Calculations on Hf8Pt in I4/mmm, no. 139 with r2SCAN+rVV10 yield an energy of formation of -0.1 eV/atom.
With PET-OMat-S (machine-learned potential), we obtain for Mg2Ir2Ga3 in C2/m, no. 12 a lowest optical phonon at the zone centre (negative if imaginary) of 81.37 cm⁻¹.
With PET-OMat-S (machine-learned potential), we obtain for InBiO4 in Cmcm, no. 63 (remark: doubtful: the cell is unstable against strain in DFT) a shear modulus (Hill average) of 21.11 GPa, a Young's modulus (Hill average) of 56.60 GPa, a Poisson's ratio (Hill average) of 0.341, a longitudinal speed of sound in a polycrystal of 3.625 km/s, a transverse speed of sound in a polycrystal of 1.783 km/s and an elastic Debye temperature of 235.8 K.
Calculations on urea phase IV (CH4N2O) (under an applied pressure of 2 GPa) with PBEsol+D3(BJ) (remark: without LO-TO splitting) yield a top optical phonon of 3443 cm-1.
Calculations on SrFe7O12 in Im-3 with MACE-MPA-0 (machine-learned potential) yield a bulk modulus of 155 GPa.
With DFT (PBEsol), we obtain for AgBC4N4 (silver tetracyanoborate) in P-43m, no. 215 (ε_biax = -1.6% in the (001) plane) a median energy of the optical transitions of 7.557 eV, an energy relative to the unstrained cell of 0.472 meV/atom and a mean in-plane stress, positive in tension of -0.217 GPa.
Calculations on Sm2Ir3PdSi4 in P-4m2, no. 115 with HSEsol yield a net moment of 1.1 μB/atom.
With r2SCAN meta-GGA, we obtain for GaAl4PAs4 in R3m, no. 160 (at the lattice parameters of InAl4PAs4) a hole mass (harmonic mean over directions) of 0.241 m_e.
With PET-OMat-S+D3(BJ) (machine-learned potential), we obtain for C6H8Al2O4 in P-1, no. 2 (-1% strain applied along the [001] axis) an energy relative to the unstrained cell of 0.026 meV/atom and a uniaxial stress, positive in tension of -0.082 GPa.
Calculations on Zr2Si (dizirconium silicide) in I4/mmm, no. 139 with DFT-LDA yield a density of states within about 0.2 eV of the Fermi level of 0.591 states/eV per atom.
Calculations on ordered Si0.5Sn0.5 in P3m1, no. 156 with GLLB-SC yield a theoretical band gap of 0.8 eV.
Calculations on C4H8N10O8 in P-1, no. 2 (ε_biax = +1.6% in the (010) plane) with r2SCAN+D3(BJ) yield a volume of 10 Å³/atom. As measured, unstrained C4H8N10O8 (P-1) has a volume of 9.79 Å³/atom (296 K, diffraction).
Calculations on AgCd2InSe4 in Cm, no. 8 (at the lattice parameters of AgCd2GaSe4) with DFT (PBEsol) yield a theoretical band gap of 0.0 eV.
With SOGGA11, we obtain for CaMgGe in P-62m (+0.8% uniaxial strain along [0001]) a volume of 25 Å³/atom.
With r2SCAN meta-GGA, we obtain for Y7In2Se3 in C2/m, no. 12 (ε_biax = +1.5% in the (001) plane) a lattice constant a of 6.765 Å, a lattice constant b of 11.71 Å, a lattice constant c of 8.687 Å, a density of 5.443 g/cm³, a mean distance to the nearest neighbour of 2.930 Å and a shortest distance from Se to its first shell of neighbours of 2.809 Å.
Calculations on Au3TeO3F3 in R3 with DFT (PBEsol) yield an energy of formation of -0.5 eV/atom.
Calculations on Al5P2As3 in I-4m2 (at 1 GPa) with HSE06 hybrid DFT yield an onset of strong absorption (10 per μm) of 3.966 eV, a reflectance at 589 nm of 23.72 %, a refractive index at 589 nm of 2.899, an extinction coefficient at 589 nm of 0.000, a refractive index at 193 nm of 2.102 and an extinction coefficient at 193 nm of 2.938.
Calculations on ZnRhSi2 in Pmmn with DFT (PBEsol) yield a lowest optical phonon at the zone centre (negative if imaginary) of 81.90 cm⁻¹.
Calculations on CuCN2 (copper carbodiimide) in R-3m, no. 166 (-1.5% strain applied along the [0001] axis) with TM yield a density of states within about 0.2 eV of the Fermi level of 0.481 states/eV per atom, a mean Fermi velocity of 3.934 10⁵ m/s, an energy relative to the unstrained cell of 1.756 meV/atom and a uniaxial stress, positive in tension of -4.012 GPa.
With TPSS, we obtain for MgTiO3 in Cmcm a hole mass (harmonic mean over directions) of 0.762 m_e.
With HSE06 hybrid DFT, we obtain for BeAg2SnSe4 in I-42m (+1% biaxial strain in the (001) plane) a theoretical smallest direct gap of 0.700 eV.
Calculations on Ge2S3H2 in R-3, no. 148 (ε_biax = -0.75% in the (0001) plane) with SevenNet-l3i5+D3(BJ) (machine-learned potential) (remark: doubtful: it relaxed to a cell whose proportions differ from the given one's by over 8%) yield an energy relative to the unstrained cell of 0.156 meV/atom and a mean in-plane stress, positive in tension of -0.166 GPa.
Calculations on Rh3Co2 in Cmmm, no. 65 with AM05 (remark: doubtful: it includes the strain energy of another functional's geometry) yield an energy of formation of 0.1 eV/atom.
Calculations on chalcopyrite MgSiAs2 in I-42d (+1.5% shear strain between [100] and [001]) with TASK yield an onset of strong absorption (10 per μm) of 3.331 eV, a reflectance at 589 nm of 23.73 %, a refractive index at 589 nm of 2.899, an extinction coefficient at 589 nm of 0.000, a refractive index at 193 nm of 1.896 and an extinction coefficient at 193 nm of 2.462.
With PET-OMat-S (machine-learned potential), we obtain for Pt6Cu2Zn in Fmmm, no. 69 (remark: without LO-TO splitting) a top optical phonon of 216 cm-1.
With r2SCAN meta-GGA, we obtain for YbScRh2Te2 in P-4m2 (-0.5% biaxial strain in the (001) plane) (remark: doubtful: two programs disagree under PBEsol) a density of states within about 0.2 eV of the Fermi level of 0.529 states/eV per atom.
Calculations on Hf2Rh6C in Fm-3m with vdW-DF3-opt2 yield an energy of formation of -0.7 eV/atom.
Calculations on PbB2ZrO6 in R-3, no. 148 (under an applied pressure of 8 GPa) with HSE06+BSE yield a binding energy of the lowest direct exciton of 0.577 eV, an energy of the lowest bright exciton of 4.867 eV and a refractive index at 589 nm with excitons of 2.167.
Calculations on ordered AlAs0.5Sb0.5 in Aem2, no. 39 with WC yield a theoretical smallest direct gap of 1.036 eV.
With PBEsol+SOC, we obtain for TaAl8 in I4/mmm, no. 139 (at the lattice parameters of CrAl8) a density of states within about 0.2 eV of the Fermi level of 0.536 states/eV per atom.
With rev-vdW-DF2, we obtain for Ga7AlTe2Se6 in P3m1 (at 2 GPa) a volume of 25 Å³/atom.
Calculations on Hf2ZrScNb4 in Cm, no. 8 with r2SCAN meta-GGA yield a volume of 20 Å³/atom.